DFT results

MACE-MPA-0 (machine-learned potential) run on ordered Mo0.5W0.5Si2 [Cmmm] finished: mean atomic volume = 13.5 Å3/atom
DFT (PBEsol) run on indium gallium arsenide InGa5As6 [Cm] finished: mean atomic volume = 23.8 Å3/atom
DFT (PBE) run on Zr4CN3 [Pm-3m] finished: mean atomic volume = 12.3 Å3/atom
DFT-LDA run on 1T-HfSe2 finished: mean atomic volume = 23.2 Å3/atom
DFT (PBE) run on Zr-V-Zn compound Zr2V3Zn [R-3m] finished: mean atomic volume = 16.7 Å3/atom
DFT (r2SCAN) run on gallium arsenide GaAs [R-3m] finished: mean atomic volume = 23.1 Å3/atom; vs expt.: GaAs (F-43m): volume = 22.59 Å³/atom (diffraction)
DFT (PBE) run on ordered W0.2Mo0.8 [C2/m] finished: mean atomic volume = 15.8 Å3/atom
DFT (r2SCAN) run on In2GaAlSe4S2 [P1] finished: mean atomic volume = 22.2 Å3/atom
DFT (r2SCAN) run on HgSO4 [Pmn2_1] finished: mean atomic volume = 12.8 Å3/atom; vs expt.: volume = 12.59 Å³/atom (diffraction)
DFT (PBE) run on orthorhombic NiGe [Pnma] finished: mean atomic volume = 13.7 Å3/atom; vs expt.: volume = 13.40 Å³/atom (diffraction)
PET-MAD-S 1.6 (machine-learned potential) run on Y2ScIn3Al2N8 [Pm] finished: mean atomic volume = 11.8 Å3/atom
PET-OMat-S (machine-learned potential) run on ordered AlAs0.25P0.75 [Cm] finished: mean atomic volume = 21.5 Å3/atom